DFT results

The Ge$_{Al}$ defect in Al$_{4}$Au$_{8}$Ca in C2/m, No. 12 (on 1 of 8 sublattice sites) was studied in MS1, where its mean density of states in a window of roughly ±0.4 eV centred on E$_{F}$ equals 0.304 states/eV per atom.

The (110) surface of TaW2Mo in F-43m (9.0 Å film) was studied in HLE17 (remark: doubtful), where its mean density of states in a window of roughly ±0.2 eV centred on E$_{F}$ equals 0.694 states/eV per atom.

The Vac$_{N}^{0}$ defect (site 2 of 3) in Nb$_{2}$ZrN$_{3}$ in P$\bar{6}$m2, No. 187 (periodic cell with 48 atoms) was studied in v2-sregTM, where its mean density of states in a window of roughly ±0.4 eV centred on E$_{F}$ equals 0.370 states/eV per atom.

Within DFT-r2SCAN, Y2MnSnO6 in R3 is found to have a maximum spin magnetic moment on a single atom of 4.315 μ_B.

Within DFT-HSE06, the Ca$_{Sc}$ defect in CdSc$_{2}$Se$_{4}$ in I4$_{1}$/amd, No. 141 (on 1 of 8 sublattice sites) is found to have a calculated width of the largest electronic gap close to E$_{F}$ of 1.358 eV and a calculated E$_{LUMO}$ − E$_{HOMO}$ of 0.000 eV.

As measured, Ca3MnNiO6 (R-3c) has an ordered moment of 2.2 μB (for Mn, neutron powder diffraction). Within r²SCAN-L, Ca3MnNiO6 in R-3c (remark: not the ground state) is found to have a maximum spin magnetic moment on a single atom of 2.631 μ_B.

Within PET-OMAD-S (machine-learned potential), the Cd$_{Si}$ defect in FeSi-type RuSi in P2$_{1}$3, No. 198 (on 1 of 16 sublattice sites) is found to have a substitution energy of 3.3 eV.

Within TASK, CdAl$_{11}$Ni$_{4}$Pt$_{6}$Co$_{2}$ in Cm, No. 8 (remark: not the ground state) is found to have a mean density of states in a window of roughly ±0.4 eV centred on E$_{F}$ of 0.308 states/eV per atom, a spin polarisation of the electronic states near the Fermi level of -9.77 % and a maximum spin magnetic moment on a single atom of 1.601 μ_B.

Cu$_{3}$Sb in Pm$\bar{3}$m, No. 221 was studied in DFT (LDA), where its mean density of states in a window of roughly ±0.4 eV centred on E$_{F}$ equals 0.286 states/eV per atom.

a (001)-oriented WNiO$_{4}$ surface in P2$_{1}$/c, No. 14 (t$_{film}$ = 10.0 Å) was studied in DFT-HSE06, where its ionization potential equals 8.0 eV.

Within r²SCAN+rVV10, a (010)-oriented RuCa$_{2}$Si$_{2}$ surface in C2/m, No. 12 (t$_{film}$ = 6.4 Å) is found to have a mean density of states in a window of roughly ±0.2 eV centred on E$_{F}$ of 0.471 states/eV per atom.

The Sb$_{P}$ defect in Ni$_{4}$CaAsP$_{2}$ in P4/mmm, No. 123 (on 1 of 8 sublattice sites) was studied in DFT-HSE06, where its substitution energy equals 0.7 eV.

a (001)-oriented Ga$_{12}$Mn surface in Im$\bar{3}$, No. 204 (t$_{film}$ = 3.7 Å) was studied in HSE12s, where its calculated bandgap energy equals 0.0 eV.

In experiments on bulk Ag2Se (P212121), the band gap is 0.08 eV (293 K). The (100) surface of Ag2Se in Pnma (10.5 Å film) was studied in TM (remark: doubtful: the cells may differ in a second way, such as a distortion that only some of them made, so their differences needn't come from the stated change), where its calculated direct band gap equals 0.600 eV.

Within DFT-PBEsol, Pd$_{4}$Cr in I4/m, No. 87 (remark: not the ground state) is found to have a net spin moment of 0.6 μB/atom.

Within PET-OMat-S (machine-learned potential), As substituting for Pd (site 2 of 2) in D024 TiPd3 in P63/mmc (1 in 36) is found to have a substitution energy of 0.9 eV.